Simulation summary

Calculations on ordered LiBeP$_{0.5}$Sb$_{0.5}$ in P4mm with r2SCAN meta-GGA yield a mean atomic volume of 15.5 Å3/atom.
Calculations on Sr$_{2}$AsI in R$\bar{3}$m (ε_[1$\bar{1}$00] = +3%, uniaxial) with GW (G₀W₀@r²SCAN) yield a calculated band gap E$_{g}$ of 2.66 eV.
Calculations on scheelite-type yttrium vanadate (ε_[001] = +1%, uniaxial) with DFT-LDA yield a mean atomic volume of 11.3 Å3/atom. In experiments on unstrained YVO4 (I41/amd), the volume is 13.28 Å³/atom (diffraction).
With MS2, we obtain for PdNi$_{3}$Si$_{2}$ in P4mm a formation enthalpy of -0.47 eV atom⁻¹.
Calculations on BiZnAsO in R$\bar{3}$m with SevenNet-0 (machine-learned potential) yield a formation enthalpy of -0.57 eV atom⁻¹.
Calculations on SrRuRhAs$_{2}$ in I$\bar{4}$m2 with DFT (PBEsol) yield a mean atomic volume of 19.4 Å3/atom.
Calculations on CoCN2 in R-3m with AM05 yield a DOS within ~0.4 eV of E$_{F}$ of 0.547 states/eV per atom.
Calculations on NbTaV in Imma with SevenNet-0 (machine-learned potential) yield a formation enthalpy of 0.14 eV atom⁻¹.
Calculations on HfSi$_{4}$C$_{5}$ in P3m1 with optB88-vdW yield a mean atomic volume of 11.5 Å3/atom.
With MACE-MPA-0 (machine-learned potential), we obtain for ordered Cd$_{0.25}$Zn$_{0.75}$Te in Pmm2 an ω$_{max}$(Γ) of the simulation cell of 172.1 cm^-1.
With r2SCAN meta-GGA, we obtain for Zn3Si5 in R-3m a formation enthalpy of 0.48 eV atom⁻¹.
With OFR2, we obtain for Nb2N in Pnnm a calculated band gap E$_{g}$ of 0.00 eV. When Nb2N (hexagonal, P63/mmc) is measured, the band gap is 0 eV (a metal, no gap).
Calculations on hexagonal iron monogermanide (ε_[1$\bar{1}$00] = -3.6%, uniaxial) with DFT (PBEsol) yield a net magnetic moment μ of 0.63 μ_B/atom. Experimentally, unstrained FeGe (cubic B20, P213) has a saturation moment per atom of 0.5 μB.
With DFT-LDA, we obtain for GaAlSe$_{3}$ in Cmc2$_{1}$ a formation enthalpy of -0.71 eV atom⁻¹.
Calculations on TiRhNi$_{2}$ in I4/mmm (fixed TiRhCu$_{2}$ cell) with PBEsol+DMFT yield a maximum long-time d-shell magnetic moment in the paramagnetic phase of 0.246 Bohr magnetons, a maximum equal-time d-shell moment of 1.592 Bohr magnetons and a quasiparticle mass renormalization of 1.740.
Calculations on ZnGeO3 in Amm2 with DFT (PBEsol) yield a mean atomic volume of 14.3 Å3/atom.